With revPBE+D3(BJ), we obtain for the (010) surface of Sr2CN2Cl2 [C2/m] (8.5 Å film) (remark: doubtful: it includes the strain energy of another functional's geometry) a specific surface energy of 0.59 J/m2.
Calculations on a 2D form of YLaGeI<sub>2</sub> [R3m] (1 layer) with PBE+D3(BJ) (remark: doubtful) yield an IP of 4.61 eV.
With MACE-MPA-0 (machine-learned potential), we obtain for the (1 0 0) face of NiHfSi<sub>2</sub> [Pmn2<sub>1</sub>] (5.7 Å film) a specific surface energy of 1.50 J/m2.
With GGA-PBEsol, we obtain for the (1 1 1) face of fcc gold (11.8 Å film) an E<sub>vac</sub> − E<sub>F</sub> of 5.29 eV. In the lab, it shows a work function of 5.3 eV (single crystal, (111) face).
With PET-OMAD-S (machine-learned potential), we obtain for zincblende gallium(III) phosphide a volume per atom of 20.1 Å³ per atom. When it is measured, the volume is 20.24 Å³/atom (diffraction).
With GGA-PBE, we obtain for Mo<sub>2</sub>W<sub>2</sub>TaN<sub>5</sub> [P-6m2] a bulk modulus of 350 GPa.
Calculations on the (1 1 0) face of GaIrLi<sub>2</sub> [F-43m] (4.2 Å film) with GGA-PBE yield an E<sub>vac</sub> − E<sub>F</sub> of 3.43 eV.
With GGA-PBE, we obtain for Nb<sub>2</sub>AsPO<sub>10</sub> [P-4m2] (remark: doubtful) an As–neighbour distance averaged over the 4 closest atoms of 1.688 angstrom.
With HSE06 hybrid DFT, we obtain for a (010) slab of SiCO<sub>4</sub> (about 8 Å thick (on the ordered crystal's own axes)) a calculated E<sub>gap</sub> of 7.58 eV.
With r2SCAN meta-GGA, we obtain for GaInSb<sub>2</sub> [Pmn2<sub>1</sub>] a lattice parameter a of 4.484 angstrom, a cell parameter along the b axis of 8.992 angstrom, a c-axis length of 6.326 angstrom, a mass density of 5.574 g cm⁻³, a mean nearest-neighbour (NN) spacing of 2.695 angstrom and a closest atom–atom distance of 2.654 angstrom.
Calculations on P on the S site in a sheet of In<sub>6</sub>TeSe<sub>3</sub>S<sub>2</sub> (1 in 6) with r2SCAN+D3(BJ) yield a net spin magnetisation per cell of 1 μ_B and a maximum atom-resolved spin moment of 0.295 μ_B.
Calculations on Nb on the Ti site (site 1 of 2) in Ti<sub>2</sub>ZrHfO<sub>8</sub> [Pmm2] (1 in 4) with GGA-PBE (remark: doubtful) yield a net spin magnetisation per cell of 0.250 μ_B and a maximum atom-resolved spin moment of 0.059 μ_B.